Simulation summary

NaMgP (P6$_3$mc, No. 186) | DFT (r2SCAN) | calculated smallest direct gap 1.442 eV
Sn3SiO8 (Cmmm) | DFT-PBE | unit cell dimension a 6.595 angstrom | lattice constant b 6.614 angstrom | c-axis length 6.214 angstrom | mass per unit volume 6.275 g/cm^3 | nearest-neighbor distance averaged over all atoms 1.929 angstrom | shortest bond length from Sn to its first coordination sphere 2.032 angstrom
ordered PbS$_{0.25}$Se$_{0.5}$Te$_{0.25}$ (Pmm2, No. 25) | DFT-PBEsol | average volume per atom 29 A^3/atom
BaNi$_2$GeAs (C2/m, No. 12) | SevenNet-0 (machine-learned potential) | formation energy -0.6 eV per atom
HfNb$_2$Fe$_3$Ga$_6$ (Immm, No. 71) | DFT-PBE | largest atomic spin magnetic moment 1.720 μ_B
NbMnCoAl (F$\bar{4}$3m, No. 216), -1% equibiaxial strain in (001) | DFT-PBEsol | average volume per atom 13 A^3/atom
TaVNb$_2$O$_{10}$ (Cm, No. 8), under an applied pressure of 10 GPa | vdW-DF-cx | calculated smallest direct gap 1.607 eV
TaTiW$_2$ (Pmmm, No. 47) | SCAN | mean density of states in a window of roughly ±0.2 eV centred on E$_F$ 1.118 states/eV per atom | mean carrier speed at the Fermi energy 4.824 10⁵ m/s
HfMo (Cmmm, No. 65) | DFT-PBEsol | calculated VBM–CBM gap 0.0 eV
RbLiTa2O6 (Pmm2) | DFT-PBEsol | mass per unit volume 7.176 g/cm^3 | nearest-neighbor distance averaged over all atoms 2.030 angstrom | unit cell dimension a 3.989 angstrom | lattice constant b 7.961 angstrom | c-axis length 4.010 angstrom | ⟨d⟩ from the Rb site to its 12 NNs 2.851 angstrom
A-type scandium sesquioxide | PET-MAD-S 1.6 (machine-learned potential) | average volume per atom 11 A^3/atom; vs measured: Sc2O3 (Ia-3): volume = 11.96 Å³/atom (diffraction)
NbTi$_3$O$_8$ (C2/m, No. 12), -2% equibiaxial strain in (001) | DFT-PBEsol | unit cell dimension a 9.125 angstrom | lattice constant b 5.811 angstrom | c-axis length 4.772 angstrom | mass per unit volume 4.784 g/cm^3 | nearest-neighbor distance averaged over all atoms 1.953 angstrom | shortest bond length from Ti to its first coordination sphere 1.945 angstrom
valentinite (antimony sesquioxide) | PBE+D3(BJ) | calculated smallest direct gap 1.970 eV; vs measured: band gap = 3.32 eV (powder, UV-Vis diffuse reflectance)
SnPbSi$_2$P$_2$As$_2$ (Cm, No. 8) | DFT-PBEsol | mean density of states in a window of roughly ±0.4 eV centred on E$_F$ 0.364 states/eV per atom
ScBi$_2$SbS$_6$ (R3m, No. 160) | PBE+D3(BJ) | mass per unit volume 5.418 g/cm^3 | nearest-neighbor distance averaged over all atoms 2.680 angstrom | unit cell dimension a 3.889 angstrom | c-axis length 54.54 angstrom | mean distance between the S site and its first-shell neighbors 2.766 angstrom
cadmium germanium diarsenide (CdGeAs$_2$) (Amm2, No. 38), +2% equibiaxial strain in (001) | SevenNet-0 (machine-learned potential) | average volume per atom 27 A^3/atom
pre-perovskite PbTiO3 (I4/m), +3% biaxial strain in the (001) plane | hybrid DFT (HSE06) | calculated VBM–CBM gap 3.8 eV
YScGaN$_3$ (P3m1, No. 156) | DFT-PBE | calculated smallest direct gap 1.831 eV
C15 ScAl$_2$ (Fd$\bar{3}$m, No. 227) | PW91 (remark: doubtful: it includes the strain energy of another functional's geometry) | formation energy -0.5 eV per atom; vs measured: formation enthalpy = -141.6 kJ/mol, or -0.4892 eV/atom (reaction calorimetry)
ordered W$_{0.5}$Mo$_{0.5}$Se$_{0.75}$Te$_{1.25}$ (Pm, No. 6) | r2SCAN+rVV10 | average volume per atom 24 A^3/atom
Sr$_3$HfZr$_2$O$_9$ (P4/mmm, No. 123) | HSE06@PBE | calculated VBM–CBM gap 5.2 eV
Re$_3$B (Cmcm, No. 63), -0.75% equibiaxial strain in (001) | DFT (LDA) | mean density of states in a window of roughly ±0.2 eV centred on E$_F$ 0.556 states/eV per atom | E(ε) − E(0) 2.563 meV atom⁻¹ | average in-plane stress (σ$_{xx}$ + σ$_{yy}$)/2 (tensile > 0) -4.621 GPa
KScTi$_2$O$_6$ (Amm2, No. 38) | SevenNet-0 (machine-learned potential) | average volume per atom 12 A^3/atom
ordered Cd$_{0.5}$Hg$_{0.5}$Te (P3m1, No. 156) | SevenNet-0 (machine-learned potential) | stiffness matrix element C44 8.42 GPa | polycrystalline Poisson's ratio ν (Hill average) 0.372 | longitudinal sound speed in the polycrystalline material 2.696 km s⁻¹ | v$_t$ (polycrystal) 1.215 km s⁻¹ | θ$_D$ from elastic constants 122.8 K
LaBCO (Ba$_2$LaCu$_3$O$_7$) (Pmmm, No. 47), uniaxially strained by +3% along [001], zero transverse strain | DFT-PBEsol | calculated VBM–CBM gap 0.0 eV
Li$_3$Ag (Fm$\bar{3}$m, No. 225), +1.6% equibiaxial strain in (001) | DFT-PBEsol | mean density of states in a window of roughly ±0.2 eV centred on E$_F$ 0.371 states/eV per atom | mean carrier speed at the Fermi energy 7.576 10⁵ m/s | E(ε) − E(0) 0.365 meV atom⁻¹ | average in-plane stress (σ$_{xx}$ + σ$_{yy}$)/2 (tensile > 0) 0.235 GPa
ordered In$_{0.25}$Ga$_{0.25}$Al$_{0.5}$N (Pmm2, No. 25) | DFT-PBEsol (remark: without LO-TO splitting) | top zone-centre optical mode 702 cm⁻¹
cubic Laves phase TiCo$_2$ | DFT-PBE | average volume per atom 12 A^3/atom; vs measured: volume = 12.55 Å³/atom (diffraction)
InAlSb2 (P-4m2), on the lattice of GaAlSb2 | DFT-PBE | nearest-neighbor distance averaged over all atoms 2.660 angstrom | ⟨d⟩ from the In site to its 4 NNs 2.756 angstrom
bcc elemental tantalum, +1% equibiaxial strain in (001) | PET-OMAD-S (machine-learned potential) | E(ε) − E(0) 1.211 meV atom⁻¹ | average in-plane stress (σ$_{xx}$ + σ$_{yy}$)/2 (tensile > 0) 1.110 GPa
L10 PtHg | DFT-PBEsol | stiffness matrix element C33 218.1 GPa | stiffness matrix element C44 47.49 GPa | polycrystalline Poisson's ratio ν (Hill average) 0.395 | longitudinal sound speed in the polycrystalline material 3.495 km s⁻¹ | v$_t$ (polycrystal) 1.457 km s⁻¹ | θ$_D$ from elastic constants 189.8 K; vs measured: PtHg (phase not stated): Debye temperature = 206 K (from two-phase Hg63Pt37 sample, Mössbauer recoil-free fraction)
high-temperature clinoenstatite (magnesium metasilicate) (C2/c, No. 15) | DFT-PBE | formation energy -2.7 eV per atom; vs measured: MgSiO3 (enstatite, Pbca): formation enthalpy = -1549 kJ/mol (298 K)